Simulation summary

formula & symmetry & system & theory & V/N [Å3/atom] & observed \\
\hline
rhombohedral LiIrS₂ & R3̄m, No. 166 & - & r2SCAN+D3(BJ) & 15.7 & - \\
rhombohedral ZnAlSbTe & R3m, No. 160 & +2% uniaxial strain along [1-100] & PBEsol & 28.8 & - \\
half-Heusler TiCoAs & - & at 12 GPa & PET-OMat-S+D3(BJ) (machine-learned potential) & 13.3 & - \\
CdPb3Sn2S6 & Pm & at 3 GPa & PBEsol & 23.0 & - \\
tetragonal Ti₂NbFe₂Pd & I4/mmm, No. 139 & - & r2SCAN & 14.0 & - \\
tetragonal TaNi & P4/mmm, No. 123 & - & PET-OMat-S (machine-learned potential) & 14.3 & - \\
GaAlSb2 & Pmc21 & - & PBEsol & 28.8 & - \\
tetragonal AgIn₃As₂S₂ & P4̄m2, No. 115 & at 4.5 GPa & LDA & 23.9 & - \\
monoclinic V₂Au & C2/m, No. 12 & -2.4% uniaxial strain along [001] & r2SCAN & 14.5 & - \\
Cs3RbTe2 & P-4m2 & at 0.5 GPa & r2SCAN & 55.8 & - \\
rhombohedral La₂Pd₃Ge & R3̄m, No. 166 & - & r2SCAN & 20.0 & - \\
tetragonal AuLiCuPSe₄ & I4̄, No. 82 & +1% uniaxial strain along [001] & r2SCAN & 22.3 & - \\
tetragonal LuNi₂Si₂ & I4/mmm, No. 139 & - & r2SCAN & 14.3 & - \\
La2RuGaSb & P4/mmm & - & r2SCAN & 28.2 & - \\
monoclinic ordered InSb₀.₇₅P₀.₂₅ & Cm, No. 8 & - & HSE06 & 32.5 & - \\
cubic Rb₂NaMgF₆ & Fm3̄m, No. 225 & - & r2SCAN & 15.1 & - \\
trigonal InGa₂AsSb₂ & P3m1, No. 156 & -3% biaxial strain in the (10-10) plane & r2SCAN & 27.8 & - \\
wurtzite CdS & P6₃mc, No. 186 & +3% biaxial strain in the (0001) plane & PET-MAD-S 1.6+D3(BJ) (machine-learned potential) & 25.6 & unstrained CdS (P63mc): volume = 25.12 Å³/atom (diffraction) \\
Ca2Cu4Te3Se & Cm & at 6 GPa & HSE06 & 21.1 & - \\
tetragonal MgIn₂ZrN₄ & I4̄2m, No. 121 & - & PBEsol & 14.8 & - \\
cubic La₂AgCu & Fm3̄m, No. 225 & - & HSE06 & 26.9 & - \\
trigonal GeSiC & P3m1, No. 156 & at 6 GPa & r2SCAN & 13.4 & - \\
hexagonal Ti₆SnSb₂ & P6̄2m, No. 189 & - & r2SCAN & 19.0 & - \\
trigonal Pt₃Zn₂Sb & P3̄m1, No. 164 & - & r2SCAN & 16.4 & - \\
cubic TaNiSi & F4̄3m, No. 216 & - & HSE12s & 14.7 & - \\
monoclinic CoPtCu₁₀ & C2/m, No. 12 & at 6 GPa & MACE-MPA-0 (machine-learned potential) & 11.9 & - \\
cubic ZrPtNi₄ & F4̄3m, No. 216 & at 7.5 GPa & MACE-MPA-0 (machine-learned potential) & 12.8 & - \\
monoclinic ordered Cu₅Sn₀.₅Ge₀.₅ & C2/m, No. 12 & at 1.5 GPa & HSE06 & 12.9 & - \\
monoclinic ordered SnS₀.₂₅Se₀.₅Te₀.₂₅ & C2/m, No. 12 & - & r2SCAN+SOC & 27.7 & - \\
orthorhombic Pt₃Zn₂Al & Cmmm, No. 65 & - & SOGGA & 14.0 & - \\
In4GaPAs4 & Imm2 & - & HSE06 & 26.7 & - \\
LiCd2AlSe4 & I-4 & at 2 GPa & r2SCAN & 24.7 & - \\